First-principles data

dhcp aluminium (+1% biaxial strain in the (0001) plane) was studied in CHGNet 0.3.0 (machine-learned potential), where its average volume per atom equals 16.6 Å³ per atom. Experimentally, unstrained Al (Fm-3m) has a volume of 16.41 Å³/atom (diffraction).
Within MACE-MPA-0+D3(BJ) (machine-learned potential), monoclinic ordered InAl0.5Ga0.5S3 (space group Cm) (remark: without LO-TO splitting) is found to have an ω_max(Γ) of 365 cm⁻¹.
MnFe2PtGe2 (space group P3m1) was studied in PBE, where its net magnetic moment μ equals 1.17 μ_B/atom.
Within PBEsol, B2 ScCu (space group Pm-3m) is found to have a volumetric mass density of 5.425 g/cc, an average nearest-neighbor distance of 2.784 angstrom, a unit-cell parameter a of 3.214 angstrom and a mean Cu-site bond distance (CN = 8) of 2.784 angstrom. Experimentally, ScCu (Pm-3m) has a = 3.256 Å (CsCl type, 298 K).
Within LDA, antiperovskite Cr3GaN (+3% uniaxial strain along [111]) is found to have a DOS near E_F (about ±0.2 eV) of 0.977 states/eV per atom, an energy relative to the unstrained structure of 7.324 meV per atom and a uniaxial stress σ (positive in tension) of 7.471 GPa.
Lu2Cr2O7 (space group I41/amd) was studied in r2SCAN, where its net magnetic moment μ equals 0.00 μ_B/atom.
Within r2SCAN, monoclinic ordered Hf0.5Ti0.5IrSi2 (space group Pm) (-2% uniaxial strain along [010]) is found to have a d_max from Hf to its first coordination shell of 2.988 angstrom and a mean transverse normal strain of 0.648 %.
A sheet of Sn2SbPCl2 (on the lattice of Sn2AsPCl2) was studied in r2SCAN+SOC, where its m_h* (harmonic average over directions) equals 0.157 m_0.
Within LDA, rhombohedral CrTaNb2N4 (space group R-3m) (remark: doubtful: it includes the strain energy of another functional's geometry) is found to have a ΔH_f of -1.44 eV/atom.
monoclinic SnPb3Se2Te2 (space group C2/m) was studied in PBEsol, where its ΔH_f equals -0.41 eV/atom.
A 2D sheet of CuAlPBr (-1% biaxial strain in its plane) was studied in PBE, where its average nearest-neighbor distance equals 2.355 angstrom, its thickness excluding van der Waals radii equals 3.721 angstrom, its distance from aluminum to the closest atom in its first coordination shell equals 2.222 angstrom and its d_max from Al to its first coordination shell equals 2.222 angstrom.
monoclinic ordered GeS0.25Se0.75 (space group Pm) (at 6 GPa) was studied in rev-vdW-DF2, where its average volume per atom equals 20.0 Å³ per atom.
monoclinic ScLuAl2O6 (space group P2_1/c) was studied in r2SCAN, where its mean Sc-site bond distance (CN = 4) equals 2.067 angstrom.
tetragonal ordered Ca0.5Sr0.5NbO3 (space group P4/mmm) was studied in PBE+rVV10L (remark: doubtful), where its DOS near E_F (about ±0.2 eV) equals 0.250 states/eV per atom.
Within PBEsol, Zn2SeTe (space group P3m1) is found to have an elastic constant C13 of 40.86 GPa, an elastic constant C33 of 111.6 GPa, an elastic constant C44 of 18.80 GPa, a Poisson's ratio (Voigt–Reuss–Hill average) of 0.338, a longitudinal wave speed c_L in a polycrystal of 4.093 km s⁻¹ and a polycrystalline transverse sound velocity of 2.025 km s⁻¹.
tetragonal NbWO5 (space group I4mm) (at 4 GPa) was studied in PET-OMat-S (machine-learned potential), where its average volume per atom equals 18.6 Å³ per atom.
Within LDA, orthorhombic AuAg2In3 (space group Amm2) (-2% uniaxial strain along [100]) is found to have a unit-cell parameter a of 4.318 angstrom, a b lattice parameter of 3.317 angstrom, a c lattice constant of 16.24 angstrom, a volumetric mass density of 10.81 g/cc, an average nearest-neighbor distance of 2.833 angstrom and a distance from gold to the closest atom in its first coordination shell of 2.825 angstrom.
tetragonal HgFeF4 (space group I4/mcm) was studied in PBE+U, where its unit-cell parameter a equals 5.470 angstrom and its c lattice constant equals 11.04 angstrom.
rhombohedral RuIr (space group R-3m) (on the lattice of RuNi) was studied in LDA, where its computed band gap equals 0.00 eV.
Within LDA, orthorhombic TaVSi4 (space group C222) is found to have a volumetric mass density of 7.228 g/cc, an average nearest-neighbor distance of 2.491 angstrom, a unit-cell parameter a of 4.630 angstrom, a b lattice parameter of 8.010 angstrom and a c lattice constant of 12.79 angstrom.
Within PBE0, hexagonal ordered Ga0.5Sc0.5N (space group P-6m2) is found to have a computed smallest direct gap of 2.285 eV.
Within SevenNet-l3i5 (machine-learned potential), Na2OsO4 (space group P-62m) is found to have an average volume per atom of 12.3 Å³ per atom.
MgLaTiO4 (space group I4mm) was studied in PBEsol, where its average volume per atom equals 12.1 Å³ per atom.
Within PBEsol, tetragonal ordered ZrVGe0.5Si0.5 (space group P4mm) is found to have a DOS near E_F (about ±0.2 eV) of 0.476 states/eV per atom.